CHGNet 0.3.0 (machine-learned potential) run on Mo2InAgO8 (space group No. 82) finished: elastic tensor component C11 = 112.0 GPa, elastic tensor component C12 = 75.96 GPa, elastic tensor component C13 = 53.93 GPa, elastic tensor component C33 = 65.85 GPa, elastic tensor component C44 = 3.69 GPa
PBE run on PdNiRu (space group No. 42) finished: density of electronic states g(E) within roughly 0.2 eV on either side of the Fermi level = 1.696 states/eV per atom, average electron speed at the Fermi level = 2.838 10⁵ m/s, degree of spin polarisation around EF = -12.09 %, highest spin magnetic moment among all atomic sites = 0.416 Bohr magnetons
PET-MAD-S 1.6 (machine-learned potential) run on delta-AuSn (space group P63/mmc), -2% uniaxial strain along [11-20] (remark: without LO-TO splitting) finished: highest Γ-point phonon frequency = 157 cm^-1
rev-vdW-DF2 run on Cd6SnSe7 (space group I4/mmm) (remark: doubtful) finished: density of electronic states g(E) within roughly 0.4 eV on either side of the Fermi level = 0.148 states/eV per atom
PBE run on BiPtTe (space group No. 198), +1% isotropic strain within the (001) plane finished: theoretical electronic band gap = 0.00 eV [measured: unstrained BiPtTe (pyrite type): band gap = 0 eV (a metal, no gap)]
r²SCAN run on TiNbC2 (space group P4/mmm) finished: bulk modulus B = 290 GPa
GW (G0W0@PBE) run on rock-salt LiCl finished: theoretical direct gap Eg,dir = 9.288 eV [measured: band gap = 9.5 eV (NaCl structure, approximate value)]
GW (G0W0@PBE) run on Al2GaP2Sb (space group No. 44) finished: theoretical direct gap Eg,dir = 1.481 eV
r²SCAN+D3(BJ) run on LiBiF4 (space group R-3m) (remark: doubtful) finished: electron effective mass = 1.37 m₀
MACE-MPA-0 (machine-learned potential) run on InBP2 (space group No. 160), constrained to the GaBP2 lattice (remark: without LO-TO splitting) finished: highest Γ-point phonon frequency = 716 cm^-1
PBE+U run on cuprite (Cu2O) finished: bulk modulus B = 98 GPa [measured: bulk modulus = 112 GPa (cuprite, simple cubic, quoted earlier experiment)]
BLYP+D3(BJ) run on ordered Mg0.5Cd0.25Zn0.25Te (space group No. 156) finished: softest optical mode frequency at q = 0 (negative if unstable) = 27.28 cm^-1